Computed values

We ran PET-OMat-S (machine-learned potential) on TiP-type molybdenum monocarbide (remark: without LO-TO splitting) and found that its highest phonon wavenumber at q = 0 (without LO–TO splitting) is 708 1/cm.
We ran r2SCAN meta-GGA on NbAs2 (space group C2/m) (+1.5% biaxial strain in the (100) plane) (remark: without LO-TO splitting) and found that its highest phonon wavenumber at q = 0 (without LO–TO splitting) is 281 1/cm. When unstrained NbAs2 (monoclinic, C2/m) is measured, the highest zone-centre phonon is 300 cm⁻¹ (single crystal, 10 K, polarized Raman scattering).
When ordered SnS₁.₅Se₀.₅ (space group No. 2) is calculated with CHGNet 0.3.0+D3(BJ) (machine-learned potential) (remark: without LO-TO splitting), the highest phonon wavenumber at q = 0 (without LO–TO splitting) is 277 1/cm.
We ran DFT (PBEsol) on L10 CoPt (uniaxially strained by -1.2% along [110]) (remark: without LO-TO splitting) and found that its highest phonon wavenumber at q = 0 (without LO–TO splitting) is 226 1/cm.
We ran DFT (PBEsol) on ordered In₀.₅Ga₀.₅N (space group No. 156) (remark: without LO-TO splitting) and found that its highest phonon wavenumber at q = 0 (without LO–TO splitting) is 647 1/cm.
We ran PET-OMat-S (machine-learned potential) on BaCaZn2Ga2 (space group P-3m1) (remark: without LO-TO splitting) and found that its highest phonon wavenumber at q = 0 (without LO–TO splitting) is 202 1/cm.
We ran DFT (PBEsol) on In2Ga2N3As (space group Pmm2) (+3.6% biaxial strain in the (010) plane) (remark: without LO-TO splitting) and found that its highest phonon wavenumber at q = 0 (without LO–TO splitting) is 527 1/cm.
When Sr4Te3 (space group R-3m) (-2% uniaxial strain along [11-20]) is calculated with r2SCAN meta-GGA (remark: without LO-TO splitting), the highest phonon wavenumber at q = 0 (without LO–TO splitting) is 153 1/cm.
We ran MACE-MPA-0 (machine-learned potential) on ordered AlAs₀.₂₅P₀.₇₅ (space group No. 25) (remark: without LO-TO splitting) and found that its highest phonon wavenumber at q = 0 (without LO–TO splitting) is 420 1/cm.
We ran MACE-MPA-0 (machine-learned potential) on Hf₂W (space group No. 139) (remark: without LO-TO splitting) and found that its highest phonon wavenumber at q = 0 (without LO–TO splitting) is 122 1/cm.
We ran HSE06 hybrid DFT on MoGeO2 (space group R-3m) (-1% uniaxial strain along [11-20]) (remark: without LO-TO splitting) and found that its highest phonon wavenumber at q = 0 (without LO–TO splitting) is 600 1/cm.
We ran r2SCAN meta-GGA on RuCu₂Al (space group No. 216) (remark: without LO-TO splitting) and found that its highest phonon wavenumber at q = 0 (without LO–TO splitting) is 315 1/cm.